DFT-r2SCAN run on delta-TiH2 (space group Fm-3m, #225) finished: atomic volume = 7 Å³/atom; vs lab value: volume 7.25 Å³/atom (diffraction)
PBE+D3(BJ) run on WTaSe3Te (space group P3m1), -1.6% uniaxial strain along [11-20] finished: atomic volume = 21 Å³/atom
non-SCC DFTB (tight binding) run on α-quartz SiO2 finished: atomic volume = 12 Å³/atom; vs lab value: volume 12.58 Å³/atom (298 K, diffraction)
DFT-PBEsol run on MnZn3SeTe3 (space group Amm2), at 4 GPa finished: atomic volume = 25 Å³/atom
CHGNet 0.3.0 (machine-learned potential) run on ordered Mg0.125Cd0.375Zn0.5O (space group P3m1, #156), +0.75% (0001) biaxial strain finished: atomic volume = 14 Å³/atom
DFT-PBE run on Hf2TiNbN4 (space group Pmn21) finished: atomic volume = 11 Å³/atom
GFN1-xTB (tight binding) run on ordered In0.8Al0.2P (space group R3m, #160), -1% axial strain in the [0001] direction finished: atomic volume = 25 Å³/atom
DFT-PBE run on HfTa2NbSi4 (space group Pmm2) finished: atomic volume = 17 Å³/atom
PET-MAD-S 1.6 (machine-learned potential) run on TaNbRu2 (space group P4mm), at 8 GPa finished: atomic volume = 15 Å³/atom
MACE-MPA-0 (machine-learned potential) run on Cd3SeTe2 (space group Cm), -1% uniaxial strain along [001] finished: atomic volume = 34 Å³/atom
DFT-PBE run on YFe2B (space group P6_222, #180) finished: atomic volume = 14 Å³/atom
DFT-PBEsol run on FeMn3PtNi3 (space group P-4m2, #115) finished: atomic volume = 12 Å³/atom
DFT-PBEsol run on ordered Cd0.5Zn0.5Te (space group R-3m, #166) finished: atomic volume = 25 Å³/atom
PET-OMAD-S (machine-learned potential) run on wurtzite InP (space group P63mc) finished: atomic volume = 25 Å³/atom; vs lab value: InP (F-43m): volume 25.27 Å³/atom (diffraction)
MACE-MPA-0 (machine-learned potential) run on Sc2GaAlO6 (space group P-6m2), -1.2% uniaxial strain along [11-20] finished: atomic volume = 11 Å³/atom
DFT-PBE run on delta′-NbN (space group P6_3/mmc, #194), -0.5% (0001) biaxial strain finished: atomic volume = 11 Å³/atom; vs lab value: unstrained NbN (P63/mmc): volume 10.55 Å³/atom (diffraction)
DFT-PBEsol run on Rb4TiPtBr12 (space group P-3m1), -0.8% biaxial strain in the (0001) plane finished: atomic volume = 32 Å³/atom
SevenNet-0 (machine-learned potential) run on alpha-Ga, -2.4% (001) biaxial strain (remark: doubtful: it relaxed to a cell whose proportions differ from the given one's by over 8%) finished: atomic volume = 20 Å³/atom; vs lab value: unstrained Ga (Cmce): volume 19.47 Å³/atom (diffraction)
PBE+D3(BJ) run on TaWS2Se2 (space group P3m1, #156), -1.5% (0001) biaxial strain finished: atomic volume = 19 Å³/atom
PET-OMAD-S (machine-learned potential) run on MoP (space group P6_3/mmc, #194), +3% axial strain in the [1-100] direction finished: atomic volume = 14 Å³/atom; vs lab value: unstrained MoP (P-6m2): volume 14.35 Å³/atom (diffraction)
DFT-PBE run on HgSiN2 (space group Pna21), at 2.5 GPa finished: atomic volume = 12 Å³/atom
SevenNet-l3i5 (machine-learned potential) run on PbGe (space group P63mc) finished: atomic volume = 33 Å³/atom
MACE-MPA-0 (machine-learned potential) run on RbYOSe (space group Pmm2, #25) (remark: doubtful: it relaxed to a cell whose proportions differ from the given one's by over 8%) finished: atomic volume = 30 Å³/atom
Stillinger-Weber (force field) run on CdHg3Zn2Se6 (space group P3m1, #156) finished: atomic volume = 26 Å³/atom